Simulation summary

Q: What does PBE give for YSc2InN4 in I-4m2?
A: The atomic volume is 12.7 Å^3/atom.

Q: What does PBEsol give for ordered Ba0.5Sr0.5F2 in P4/mmm?
A: The atomic volume is 17.6 Å^3/atom.

Q: What does r²SCAN give for a sheet of 2H-WTe2 in P63/mmc (1 layer)?
A: The computed energy gap is 1.21 eV.
In experiments on WTe2 (1T' monolayer, Pmn21), the band gap is 0.06 eV (monolayer, film, doped, ARPES).

Q: What does RPBE give for AuCuSn2 in P-3m1?
A: The near-Fermi-level density of states (DOS, window half-width ≈ 0.2 eV) is 0.349 states/eV per atom and the average band velocity magnitude at EF is 11.07 10⁵ m/s.

Q: What does r2SCAN+D3(BJ)-ATM give for H16AsP3F4 in Cm?
A: The effective mass of electrons is 0.63 m_0.

Q: What does PBE+D3(BJ) give for K4OI2(100) in I4/mmm (film thickness 13.4 Å) (remark: doubtful: it includes the strain energy of another functional's geometry)?
A: The γ_surf is 0.33 J/m^2.

Q: What does LDA give for Bi substituting for Mo in WMoSe4 in P-6m2 (1 in 4)?
A: The computed largest gap near EF is 0.338 eV and the computed HOMO-LUMO gap is 0.000 eV.
Measurements on Mo0.5W0.5Se2 (monolayer, P63/mmc) find an optical gap of 1.65 eV (monolayer, 12 K, photoluminescence).

Task: estimate the PBE+D3(BJ) result for a 2D form of BiSbTe3 in C2/m (2-layer-thick film).
Answer: energy of cleavage 0.48 J/m^2

Q: What does PET-OMat-S (machine-learned potential) give for Hf_Ti (site 3 of 3) in Ti3Co4Al5 in Pm (1 in every 6 substituted)?
A: The ΔE_sub is 0.14 eV.

Task: estimate the r²SCAN result for ThB2C in R-3m.
Answer: near-Fermi-level density of states (DOS, window half-width ≈ 0.4 eV) 0.221 states/eV per atom

Q: What does PBE give for wurtzite InP(10-10) in P6_3mc (film thickness 10.9 Å)?
A: The computed minimum direct band gap is 0.971 eV.
In the lab, InP (P63mc) shows a band gap of 1.42 eV (nanostructure, 300 K, photoluminescence).

Task: estimate the PBE result for Ge_As in Ag3AsO4 in P-43n (1 in every 4 substituted) (remark: doubtful).
Answer: near-Fermi-level density of states (DOS, window half-width ≈ 0.4 eV) 0.221 states/eV per atom

Task: estimate the LDA result for Cl_S (site 1 of 2) in ordered MoS0.5Se1.25Te0.25 in P3m1 (1 in every 6 substituted) (remark: doubtful: it includes the strain energy of another functional's geometry).
Answer: ΔE_sub 0.99 eV

Task: estimate the r²SCAN result for Br_Se (next to 1 Mg and 3 Zn) in ordered Mg0.5Zn0.5Se in P3m1 ((0001)-oriented, in-plane biaxial strain of -0.8%, 1 of 18 sites doped) (remark: doubtful).
Answer: net magnetic moment of the simulation cell (spin only) 0.182 μB and largest atomic spin magnetic moment 0.011 μB

Task: estimate the PBEsol result for Pb_Al (site 2 of 2) in InAl2P3 in P3m1 (1 in every 8 substituted) (remark: doubtful: the moment doesn't fit the electron count, so bands are partly filled on this k-mesh).
Answer: computed HOMO-LUMO gap 0.000 eV

Q: What does r2SCAN+D3(BJ) give for a neutral Ti-on-Sn antisite (next to 6 S) in TiSnS3Se in P3m1 (36-atom cell, from the pure elements)?
A: The formation energy is -2.40 eV.